SnSb2Te4 in R-3m (-0.5% strain applied along the [1-100] axis) was studied in r2SCAN+rVV10 (remark: without LO-TO splitting), where its highest Γ-point phonon frequency equals 169 cm^-1. Measurements on unstrained SnSb2Te4 (R-3m) find a highest zone-centre phonon of 160.9 cm⁻¹ (Raman scattering). SrHfNb2O8 in P-3m1 was studied in TM, where its volume equals 16.8 Å³/atom. Ga5B3P8 in R3m was studied in PBEsol, where its enthalpy of formation equals -0.18 eV/atom. Within r2SCAN+D4, Ca3BPO3 in P63/mmc is found to have a static relative permittivity of 13.1. YCu3Ga2 in Cmmm was studied in PBEsol (remark: without LO-TO splitting), where its highest Γ-point phonon frequency equals 279 cm^-1. Within PBEsol+DMFT, Fe2Pd3Au in P4/mmm is found to have a long-time d-shell moment in the paramagnet (maximum over sites) of 2.862 μ_B and a largest instantaneous d-electron local moment of 2.988 μ_B. PtSnS2Se2 in Pm (at 6 GPa) was studied in r2SCAN+D3(BJ), where its volume equals 19.6 Å³/atom. Within HISS, CaAl2Si2 in P63/mmc is found to have a computed band-gap energy of 0.00 eV. Measurements on CaAl2Si2 (CaAl2Si2 type, P-3m1) find a band gap of 0 eV (a metal, no gap). BaRhSbO6 in P312 was studied in mBJ, where its magnetic moment per atom equals 0.22 μB per atom. HgBe3S3Se in R3m (-2% strain applied along the [11-20] axis) was studied in DD-r2SCANH, where its computed band-gap energy equals 2.47 eV. Ir2Ga3 in P-3m1 was studied in PET-OMat-S (machine-learned potential), where its volume equals 16.3 Å³/atom. Al7P5As2 in R3m was studied in PBEsol (remark: without LO-TO splitting), where its highest Γ-point phonon frequency equals 470 cm^-1. MgIn2Se4 in P-42m was studied in HSE06, where its computed Eg^dir equals 2.029 eV. Within AM05, FeIr7 in Fm-3m (at 20 GPa) (remark: not the ground state) is found to have a computed band-gap energy of 0.00 eV. Zr3TiN in Pm-3m was studied in PBEsol, where its electronic density of states near the Fermi level (within about 0.2 eV) equals 0.979 states/eV per atom, its G_Hill equals 83.16 GPa, its Hill-averaged Young's modulus equals 210.5 GPa, its elastic stiffness coefficient c11 equals 254.2 GPa, its elastic stiffness coefficient c12 equals 97.55 GPa and its elastic stiffness coefficient c44 equals 86.56 GPa. MgO in F-43m (on the lattice of ZnO) was studied in PBEsol, where its computed band-gap energy equals 3.60 eV. As measured, unstrained MgO (Fm-3m) has a band gap of 7.8 eV.